DFT results

Calculations on rhombohedral LaGaO3 (space group R-3c, No. 167) (under 5 GPa pressure) with PBEsol yield a volume of 11.4 Å³ per atom. When LaGaO3 (R-3c) at ambient pressure is measured, the volume is 11.91 Å³/atom (diffraction).
Calculations on Ti5ZnAl4 (space group P4/mmm, No. 123) with PBEsol yield a volume of 15.6 Å³ per atom.
Calculations on ZrNi4Ag (space group F-43m, No. 216) with LDA yield a volume of 12.3 Å³ per atom.
Calculations on ScAgIn (space group Pm, No. 6) with PET-OMat-S (machine-learned potential) yield a volume of 21.3 Å³ per atom.